Calculated properties

Q: What does HSE06 give for WIn8 [I4/mmm]?
A: The computed band gap is 0.00 eV.

Q: What does LDA give for Ge6SSe2Te3 [C2/m] (remark: doubtful: it includes the strain energy of another functional's geometry)?
A: The formation energy is -0.16 eV per atom.

Task: estimate the optB88-vdW result for Au8In3Sn [R3m].
Answer: computed band gap 0.00 eV

Q: What does SevenNet-0 (machine-learned potential) give for MnAu2In [Pmmm]?
A: The formation energy is -0.09 eV per atom.

Q: What does rVV10 give for C12H4F4Cl2O2 [P-1] (at 1 GPa)?
A: The computed band gap is 0.96 eV.

Task: estimate the MS0 result for URhIn [P-62m] (+1.5% biaxial strain parallel to (0001)).
Answer: computed band gap 0.00 eV

Task: estimate the MACE-MPA-0 (machine-learned potential) result for HfTiCo2Ge4 [P4mm].
Answer: elastic constant C44 64.03 GPa, Poisson's ratio (Hill average) 0.279, longitudinal speed of sound in a polycrystal 5.042 km/s, transverse speed of sound in a polycrystal 2.793 km/s and elastic Debye temperature 372.9 K

As measured, unstrained PbS (rocksalt, Fm-3m) has a smallest direct gap of 0.41 eV (300 K).
Task: estimate the r²SCAN0 result for PbS [P63mc] (-2% biaxial strain parallel to (0001)).
Answer: computed smallest direct gap 1.869 eV

Q: What does MS-PBEl give for Ag6GeSO8 [I41/amd] (+1% biaxial strain in (001), no Poisson relaxation)?
A: The energy relative to the unstrained cell is 0.733 meV/atom and the mean in-plane stress, positive in tension is 1.289 GPa.

Task: estimate the vdW-DF2 result for C34H44 [P-1] (at 4.5 GPa) (remark: doubtful).
Answer: hole mass (harmonic mean over directions) 3.676 m_e

Task: estimate the r²SCAN result for Ag3TlTiS4 [P-43m].
Answer: mean electron effective mass 1.28 electron masses

Task: estimate the GLLB-SC result for GeH3BCl5NSi [P21/m] (P = 2 GPa).
Answer: hole mass (harmonic mean over directions) 2.596 m_e

Task: estimate the PBEsol result for NbNi6Si [P4/mmm].
Answer: volume 11.2 Å³ per atom

Task: estimate the AM05 result for Rb2SBr4 [I4/mmm].
Answer: formation energy -1.03 eV per atom

Experiment gives CrGa2Sb2 (orthorhombic Iba2) an ordered moment of 1.5 μB (ceramic, for Cr, SQUID magnetometry).
Task: estimate the MGGAC result for CrGa2Sb2 [Ibam].
Answer: density of states within about 0.2 eV of the Fermi level 0.083 states/eV per atom, spin polarisation near the Fermi level -47.86 % and largest spin moment on one atom 2.274 μB

Task: estimate the r²SCAN-L result for Pt2Cu3Ga2 [R3m] (+3% strain along [0001], no Poisson relaxation).
Answer: density of states within about 0.2 eV of the Fermi level 0.413 states/eV per atom

Q: What does PET-OMAD-S (machine-learned potential) give for TaZn7 [Fm-3m] (under uniaxial strain of -1.5% in the [111] direction)?
A: The energy relative to the unstrained cell is 1.553 meV/atom and the uniaxial stress, positive in tension is -2.285 GPa.

Task: estimate the LAK result for BaNiS2O8 [R-3] (with the lattice vectors of BaNiSe2O8).
Answer: largest spin moment on one atom 1.777 μB

Experiment gives unstrained SrO (Fm-3m) a volume of 17.01 Å³/atom (diffraction).
Q: What does rigid-ion Morse (force field) give for rock-salt SrO (+1% biaxial strain parallel to (110))?
A: The volume is 17.2 Å³ per atom.

Q: What does WC give for InBN2 [P3m1] (on the lattice of GaBN2)?
A: The computed smallest direct gap is 1.579 eV.

Q: What does HSE06+D3 give for C2P4O4Se3 [C2/c]?
A: The volume is 20.4 Å³ per atom.

Q: What does revTPSS give for Re3Si [Fm-3m]?
A: The density of states within about 0.2 eV of the Fermi level is 0.780 states/eV per atom and the mean Fermi velocity is 3.956 10⁵ m/s.

Task: estimate the HSE06+D3 result for C12H10Cl2ZnN2O4 [P-1] (under uniaxial strain of -1.5% in the [100] direction).
Answer: longest distance from O to its first shell of neighbours 1.235 Å and mean transverse strain 0.415 %

Task: estimate the PBEsol result for Nb4W5Mo [P4/mmm].
Answer: volume 16.3 Å³ per atom